Computed values

Compound; Symmetry; System; Theory; Remark; Result; observed
cubic perovskite calcium ruthenium trioxide; -; -; DFT-PBE; -; E_form -1.67 eV atom⁻¹; -
HfZr2GeS8; P-4m2; -; DFT-r2SCAN; -; computed VBM–CBM gap 0.00 eV; -
PbSnBi2; P3m1; -; SCAN; -; near-Fermi-level density of states (DOS, window half-width ≈ 0.2 eV) 0.272 states/eV per atom; -
ZrTaSi2; Immm; -; DFT-r2SCAN; -; "near-Fermi-level density of states (DOS, window half-width ≈ 0.2 eV) 0.418 states/eV per atom; mean magnitude of the group velocity on the Fermi surface 6.544 10⁵ m/s"; -
Mo2S3Se; P3m1; -; PBE+D3(BJ); -; cell volume per atom 17.8 Å3/atom; -
YBi2FeO6 (yttrium bismuth iron oxide); R3; same cell size and shape as LaBi2FeO6; DFT-PBE; -; maximum site-projected spin moment 3.953 μ_B; -
Hf3Si3N8; Imm2; at 16 GPa; DFT (LDA); doubtful; reciprocal of the direction-averaged inverse hole effective mass 0.751 m₀; -
germanium nitride; I-43d; -; SevenNet-l3i5 (machine-learned potential); -; "Hill shear modulus 98.94 GPa; Young's modulus E in the Hill approximation 251.3 GPa; c11 258.2 GPa; c12 143.8 GPa; c44 142.8 GPa"; Ge3N4 (Fd-3m): shear modulus = 188 GPa (laser ultrasonics)